DFT results

Within r2SCAN, a (110) slab of Pb2SSe [P4/mmm] (6.0 Å slab) is found to have an avg. NN distance rNN of 2.716 angstrom, an extent of the slab's atomic coordinates along the surface normal of 2.948 angstrom and a minimum atomic pair distance r_min of 2.654 angstrom.
A (100) slab of WAlBi [I4mm] (5.3 Å slab) was studied in PBE, where its D(E) averaged from about 0.2 eV below to about 0.2 eV above EF equals 0.700 states/eV per atom.
Within PBEsol, the (100) surface of PtPdSi2 [Pmn21] (5.3 Å film) is found to have a vacuum work function of 4.77 eV.
Within LDA, MgZn2S3 [Cc] is found to have a calculated band-gap energy of 2.49 eV.
Within LDA+U, La2TiBiO6 [R3] is found to have a maximum local spin moment of 0.435 Bohr magnetons.
Within PBEsol, a (100) slab of ZrTiSi2 [Pmn21] (5.5 Å slab) is found to have a surface energy of 2.07 J/m2.
Within PBEsol, a (100) slab of Zr4PtZn [C2/m] (21.7 Å slab) is found to have a vacuum work function of 4.13 eV.
The (100) surface of NaLiGa2Te4 [I-4] (10.1 Å film) was studied in PBEsol, where its surface energy equals 0.35 J/m2.
Within RPBE, a neutral native Al interstitial in GaAl4As3Sb2 [Cm] (supercell size: 30 atoms, reference: pure elements) (remark: doubtful: it includes the strain energy of another functional's geometry) is found to have a formation energy of 2.98 eV.
A (11-20) slab of ZrTiInN [P-6m2] (8.0 Å slab) was studied in PBE, where its surface energy equals 1.59 J/m2.
A (100) slab of IrCoGeSi [P21] (9.4 Å slab) was studied in PBE, where its surface energy equals 1.16 J/m2.
Within PET-MAD-S 1.6 (machine-learned potential), NaMg4LaBi4 [P2/m] is found to have a Hill-averaged shear modulus GH of 21.80 GPa and an E_VRH of 54.05 GPa.
Within r2SCAN, a free-standing 2D crystal of Al3BN4 is found to have an ionization energy of 5.58 eV.
PtInGa [F-43m] was studied in WC, where its D(E) averaged from about 0.2 eV below to about 0.2 eV above EF equals 0.413 states/eV per atom and its average electron speed at the Fermi level equals 10.10 10⁵ m/s.
C substituting for N in HfWN2 [P-6m2] (1 in 18) was studied in r2SCAN, where its substitution energy E_sub equals 0.65 eV.
L1₂-ordered AgPt3 was studied in r2SCAN, where its bulk modulus B0 equals 224 GPa.
Within r2SCAN, the (110) surface of CoNiAl2 [P4/mmm] (8.0 Å film) is found to have a surface energy of 2.04 J/m2.
Within r2SCAN, a (110) slab of zinc-blende gallium phosphide (15.4 Å slab) is found to have an electron affinity of 4.21 eV. Measurements on it find an electron affinity of 3.45 eV (single crystal, (110) face, cleaved surface, approximate preliminary value, photoemission).
A (010) slab of TiPdSi2 [P21/m] (3.5 Å slab) was studied in BLYP (remark: doubtful: it includes the strain energy of another functional's geometry), where its surface energy equals 0.85 J/m2.
Within r2SCAN, FeB-type lanthanum monosilicide [Pnma] is found to have a D(E) averaged from about 0.4 eV below to about 0.4 eV above EF of 0.764 states/eV per atom.
Within PBEsol, TaNbN [P3m1] is found to have a D(E) averaged from about 0.4 eV below to about 0.4 eV above EF of 0.415 states/eV per atom.
A free-standing 2D crystal of α-tin monoxide [P4/nmm] (5-layer stack) was studied in PBE+D3(BJ), where its ionization energy equals 4.16 eV. When SnO (P4/nmm) is measured, the ionisation energy is 4.65 eV (film, p-type, measured in air, photoelectron spectroscopy in air).
Within PBE+D3, the (100) surface of Bi2O2S [I4/mmm] (3.8 Å film) is found to have a calculated direct gap Eg,dir of 1.641 eV.
thallium gallium telluride [I4/mcm] was studied in PBEsol, where its C44 equals 18.88 GPa, its Hill-averaged Poisson ratio equals 0.260, its vL (polycrystal) equals 2.625 km/s, its polycrystalline shear wave velocity equals 1.496 km/s and its Debye temperature from elastic constants equals 160.5 K. Experiment gives it a Debye temperature of 155 K (TlSe type).
Within PBEsol, a (010) slab of sodium sulphate-V (4.9 Å slab) is found to have an electron affinity of 1.82 eV.
corundum-type indium(III) oxide was studied in r²SCAN+rVV10, where its calculated direct gap Eg,dir equals 1.608 eV. In the lab, In2O3 (cubic, Ia-3) shows a band gap of 2.8 eV (direct).
Within LDA, InGa3N2As2 [Amm2] is found to have a D(E) averaged from about 0.4 eV below to about 0.4 eV above EF of 0.164 states/eV per atom.
titanium disulfide [P-3m1] was studied in LDA, where its cell volume per atom equals 17.3 Å³ per atom. When TiS2 (P-3m1) is measured, the volume is 18.96 Å³/atom (diffraction).
Within PBE, a (10-10) slab of wurtzite SiGe [P63mc] (13.6 Å slab, dangling bonds saturated with H) is found to have an ionization energy of 4.35 eV.
Substitutional C on the N site in chromium nitride [I4/mmm] (on 1 of 16 sublattice sites) was studied in PBEsol, where its cell parameter a equals 2.878 angstrom, its c-axis lattice parameter equals 4.063 angstrom, its average distance from the dopant site to its 6 nearest neighbors equals 1.989 angstrom and its atomic volume change ΔΩ/Ω0 equals -0.326 %.
In3GaO6 [R3] was studied in PET-OMat-S (machine-learned potential), where its alloy formation enthalpy from the R-3c parent compounds In2O3 and Ga2O3 equals 19.75 meV/atom.
Within LDA, the (010) surface of SnGeSi4 [Imm2] (8.0 Å film, hydrogen-capped) is found to have an ionization energy of 4.43 eV.